Sc5SiSeS3 (Cm) / HSE12s / atomic volume 18.6 Å^3/atom
Zn7S6Te (P1), P-on-S substitution (site 5 of 6), 1/12 substitution / r2SCAN (remark: doubtful) / substitutional energy 2.17 eV
Hf5S3Se5Te2 (P3m1), neutral antisite Se on the S sublattice (site 3 of 3), simulation box of 45 atoms / OFR2 / electronic density of states near the Fermi level (within about 0.4 eV) 0.215 states/eV per atom
AuCu3-type UPb3 (Pm-3m) / PBEsol (remark: not the ground state) / net magnetic moment μ 0.64 μB/atom
Ti2ZnN (P6_3/mmc) / PBEsol+SOC / electronic density of states near the Fermi level (within about 0.4 eV) 0.540 states/eV per atom
Sb2AsS2 (C2/m), sheet, 3L / HISS+SOC / theoretical energy band gap 1.23 eV
Ga5AlAs5Sb (Pm), neutral O interstitial, 24-atom cell, from the pure elements / SevenNet-0 (machine-learned potential) / formation energy E_f -1.30 eV
Hf5NbRu6(001) surface (Immm), 20.3 Å thick film / LDA / work function φ 4.10 eV
Sn3Si11C2 (P3m1) / LDA (remark: doubtful: it includes the strain energy of another functional's geometry) / E_form 0.37 eV/atom
Rh4Ni3Ge (I4/mmm), (100) surface, 3.8 Å film / HSE03 / theoretical energy band gap 0.00 eV
HfSn2Se6 (P-3m1), neutral Se vacancy (site 3 of 3), 36-atom cell / r2SCAN+D3(BJ) / average nearest-neighbor outward relaxation at the defect site 0.023 angstrom / max. displacement of host atoms 0.623 angstrom
Sr4Ag(001) surface (I4/m), 6.0 Å thick film / PBEsol / surface energy σ 0.53 J/m2
Ni3CuAl2(110) surface (P4/mmm), 6.1 Å thick film / MS-B86bl / electronic density of states near the Fermi level (within about 0.2 eV) 0.449 states/eV per atom
VWCr2 (P4/mmm), Mo-on-W substitution, 1/8 substitution / LDA / electronic density of states near the Fermi level (within about 0.4 eV) 0.634 states/eV per atom
pyrite PdSe2 / PBEsol / atomic volume 19.4 Å^3/atom; vs measured: PdSe2 (Pbca): volume 21.20 Å³/atom (diffraction)
NaCl-type InP, W-on-In substitution, 6.25% W substitution / r2SCAN / cell parameter a 5.490 angstrom / average of the 6 shortest interatomic distances from the doping site 2.517 angstrom / relative change in volume per atom -0.212 %
Ge2Si5C5 (P3m1), Ga substituting for Si (site 3 of 5), 1 in 20 / HSE06 / electronic density of states near the Fermi level (within about 0.4 eV) 0.086 states/eV per atom
Na2BSO4F3 (P-1) / optPBE-vdW / theoretical widest DOS gap near the Fermi level EF 5.957 eV / theoretical electronic gap between occupied and empty levels 5.957 eV
In5Al3Sb8 (Cm), neutral native Sb interstitial, 48-atom supercell, referenced to the pure elements / SevenNet-0+D3(BJ) (machine-learned potential) / formation energy E_f 1.78 eV
SnSiGe2 (Imm2), (110) surface, 3.9 Å film, hydrogen-capped / PBEsol / ionisation energy 5.66 eV
Ni2Cu4Al (R3m) / PBEsol / cell parameter a 2.562 angstrom / c-axis length 42.30 angstrom
Ba4Ca8Al3Pb (Cm) / PBEsol / electronic density of states near the Fermi level (within about 0.4 eV) 0.952 states/eV per atom / mixing energy relative to BaCa2Al and BaCa2Pb in the Cmcm structure 2.304 meV per atom
CsHgBrI2(010) surface (P2_1/m), 6.7 Å thick film / LDA (remark: doubtful: it includes the strain energy of another functional's geometry) / surface energy σ 0.09 J/m2
Mg3Al2Se6 (R3), neutral Al-on-Mg antisite, 33-atom cell / LDA (remark: doubtful: the moment doesn't fit the electron count, so bands are partly filled on this k-mesh) / net μ_spin per cell 0.778 Bohr magnetons / largest local magnetic moment (spin contribution) 0.304 Bohr magnetons